Within PBE+D3(BJ), WCTe in Cmc21 is found to have an atomic volume of 17 Å³/atom.
As measured, unstrained AgO (C2/c) has a volume of 13.33 Å³/atom (diffraction). Within PET-OMAD-S (machine-learned potential), AgO in P42/mmc (-1.6% biaxial strain in the (001) plane) is found to have an atomic volume of 14 Å³/atom.
Within GFN1-xTB (tight binding), MoWS2Se2 in Pm (-0.5% biaxial strain in the (001) plane) is found to have an atomic volume of 18 Å³/atom.
As measured, PtTi (Pm-3m) at ambient pressure has a volume of 16.26 Å³/atom (diffraction). Within MEAM (force field), B2 PtTi (at 9 GPa) is found to have an atomic volume of 15 Å³/atom.
Al3Ag3Ni2 in P4mm was studied in MACE-MPA-0 (machine-learned potential), where its atomic volume equals 15 Å³/atom.
ReNiBi in F-43m was studied in MACE-MPA-0 (machine-learned potential), where its atomic volume equals 18 Å³/atom.
Within DFT (PBEsol), Ti2ZrPb3O9 in P4mm (-3% biaxial strain in the (001) plane) is found to have an atomic volume of 13 Å³/atom.
ordered Si1.5Ge0.5C in Cmc21 (at 8 GPa) was studied in GFN1-xTB (tight binding), where its atomic volume equals 13 Å³/atom.
Within MACE-MPA-0 (machine-learned potential), MoTi2Hf3N6 in Pm (-0.8% biaxial strain in the (010) plane) is found to have an atomic volume of 11 Å³/atom.
CdNaSb in Pnma (+1.2% biaxial strain in the (100) plane) was studied in r2SCAN meta-GGA, where its atomic volume equals 27 Å³/atom.
When unstrained ZnO (P63mc) is measured, the volume is 11.90 Å³/atom (293 K, diffraction). Within Tersoff (force field), zinc-blende ZnO (-2% biaxial strain in the (111) plane) is found to have an atomic volume of 12 Å³/atom.
Within PET-MAD-S 1.6 (machine-learned potential), Sn2Sb2Te5 in P-1 (P-1 order with 39% unlike pairs) is found to have an atomic volume of 34 Å³/atom.
Sn2Sc2Ca in P4mm was studied in DFT (PBEsol), where its atomic volume equals 34 Å³/atom.
ordered Cd0.375Zn0.625S in P3m1 (+1% uniaxial strain along [1-100]) was studied in SevenNet-l3i5 (machine-learned potential), where its atomic volume equals 22 Å³/atom.
Measurements on TiN (Fm-3m) find a volume of 9.51 Å³/atom (diffraction). rock-salt TiN was studied in r2SCAN meta-GGA, where its atomic volume equals 9 Å³/atom.
When unstrained ZrSiO4 (I41/a) is measured, the volume is 10.09 Å³/atom (diffraction). reidite (ZrSiO4) in I41/a (+1% biaxial strain in the (100) plane) was studied in rigid-ion Morse (force field), where its atomic volume equals 10 Å³/atom.